r2SCAN meta-GGA run on tetragonal Ba₃Cd₂Sc₂P₂O₅ (I4/mmm, #139) finished: total magnetic moment per atom = 0.00 μB/atom
r2SCAN meta-GGA run on tetragonal thorium germanate (ThGeO₄) (I4₁/a, #88) finished: volume per atom = 12.8 Å^3/atom; vs experiment: ThGeO4 (I41/amd): volume = 14.24 Å³/atom (diffraction)
r2SCAN meta-GGA run on rhombohedral In₆IrO₁₂ (R3̄, #148) finished: maximum local moment m_max = 1.14 μ_B, J_s = 0.00 T, energy change from FM to the most stable non-FM ordering = -5 meV per magnetic atom
r2SCAN meta-GGA run on CaMgRh2O5 (Pmc21) finished: volume per atom = 10.7 Å^3/atom